Ba2CdOsO6 (space group Fm-3m, No. 225) was studied in DFT-PBE, where its density equals 7.483 g/cm³, its mean distance to the nearest neighbour equals 2.180 Å, its lattice constant a equals 8.423 Å and its mean distance from the Cd site to its 6 nearest neighbours equals 2.275 Å. In experiments on Ba2CdOsO6 (Fm-3m), a = 8.319 Å (powder, 295 K, X-ray diffraction).
Ag2NiSn (space group F-43m, No. 216) was studied in DFT-PBEsol, where its density equals 10.12 g/cm³, its mean distance to the nearest neighbour equals 2.757 Å, its lattice constant a equals 6.367 Å and its mean distance from the Ag site to its 8 nearest neighbours equals 2.757 Å.
TaIrO4 (space group Cmmm, No. 65) was studied in DFT-PBE, where its density equals 10.45 g/cm³, its mean distance to the nearest neighbour equals 2.018 Å, its lattice constant a equals 6.595 Å, its lattice constant b equals 6.672 Å, its lattice constant c equals 3.159 Å and its mean distance from the Ir site to its 6 nearest neighbours equals 2.049 Å.
Within DFT-PBE, perovskite SrFeO3 (AFM, alternating (111) planes) is found to have a density of 5.518 g/cm³ and a mean distance to the nearest neighbour of 2.091 Å. Experimentally, SrFeO3 (perovskite, Pm-3m) has a density of 5.488 g/cm³ (from unit-cell volume).
Within DFT-PBEsol, InScGaAlS6 (space group R3, No. 146) is found to have a density of 3.848 g/cm³, a mean distance to the nearest neighbour of 2.422 Å, a lattice constant a of 6.266 Å, a lattice constant c of 17.09 Å and a mean distance from the S site to its first shell of neighbours of 2.486 Å.
Within DFT-PBE, B3 AlP (+2.4% biaxial strain parallel to (110)) is found to have a density of 2.222 g/cm³, a mean distance to the nearest neighbour of 2.401 Å, a shortest distance from Al to its first shell of neighbours of 2.401 Å, a longest distance from Al to its first shell of neighbours of 2.429 Å and a strain normal to the (110) plane of -1.318 %. Experiment gives unstrained AlP (cubic, F-43m) a density of 2.4 g/cm³ (300 K).
LiAlC (space group P63/mmc, No. 194) was studied in DFT-PBE, where its density equals 2.103 g/cm³, its mean distance to the nearest neighbour equals 2.196 Å, its lattice constant a equals 3.389 Å, its lattice constant c equals 7.293 Å and its mean distance from the Al site to its 3 nearest neighbours equals 1.956 Å.
Within DFT-PBE, CrFeNi2 (space group P4mm) is found to have a density of 8.417 g/cm³, a mean distance to the nearest neighbour of 2.464 Å, a lattice constant a of 2.464 Å, a lattice constant c of 7.317 Å and a mean distance from the Cr site to its 12 nearest neighbours of 2.517 Å.
Within DFT (r2SCAN), MoWN2 (space group P-6) is found to have a density of 11.71 g/cm³, a mean distance to the nearest neighbour of 2.031 Å, a lattice constant a of 5.125 Å, a lattice constant c of 5.757 Å and a mean distance from the Mo site to its first shell of neighbours of 2.130 Å.
AlBP2 (space group P-6m2, No. 187) was studied in PBE+D3(BJ), where its density equals 2.081 g/cm³, its mean distance to the nearest neighbour equals 2.096 Å, its lattice constant a equals 3.631 Å, its lattice constant c equals 6.969 Å and its mean distance from the P site to its 3 nearest neighbours equals 2.096 Å.
Within DFT-PBEsol, Mg4GeSnO8 (space group P2/m, No. 10) is found to have a density of 4.729 g/cm³, a mean distance to the nearest neighbour of 1.983 Å, a lattice constant a of 5.125 Å, a lattice constant b of 2.995 Å, a lattice constant c of 9.530 Å and a β of the conventional cell of 91.09 °.
Within DFT-PBEsol, Ba2AgSb (space group Fm-3m, No. 225) (-1.5% biaxial strain parallel to (001)) is found to have a density of 6.176 g/cm³, a mean distance to the nearest neighbour of 3.532 Å, a shortest distance from Sb to its first shell of neighbours of 3.532 Å, a longest distance from Sb to its first shell of neighbours of 3.532 Å and a strain normal to the (001) plane of 1.052 %.
Within DFT-PBE, MgVO2S (space group P4/mmm) is found to have a density of 3.351 g/cm³, a mean distance to the nearest neighbour of 2.136 Å, a lattice constant a of 3.693 Å, a lattice constant c of 5.061 Å and a mean distance from the Mg site to its 4 nearest neighbours of 2.611 Å.
Within DFT-PBEsol, CdZnS2 (space group R3m) is found to have a density of 4.596 g/cm³, a mean distance to the nearest neighbour of 2.370 Å, a lattice constant a of 3.938 Å, a lattice constant c of 19.52 Å and a mean distance from the S site to its 4 nearest neighbours of 2.424 Å.
ordered Mg0.25Zn0.75O (space group Cc, No. 9) was studied in DFT (r2SCAN), where its density equals 4.981 g/cm³, its mean distance to the nearest neighbour equals 1.968 Å, its lattice constant a equals 10.38 Å, its lattice constant b equals 6.490 Å, its lattice constant c equals 5.632 Å and its β of the conventional cell equals 90.01 °.
zinc-blende GaAs (space group F-43m) (+1% biaxial strain in the (110) plane) was studied in DFT-PBEsol, where its density equals 5.219 g/cm³, its mean distance to the nearest neighbour equals 2.458 Å, its shortest distance from Ga to its first shell of neighbours equals 2.458 Å, its longest distance from Ga to its first shell of neighbours equals 2.469 Å and its strain normal to the (110) plane equals -0.518 %. Experiment gives unstrained GaAs (zincblende, F-43m) a density of 5.32 g/cm³ (300 K).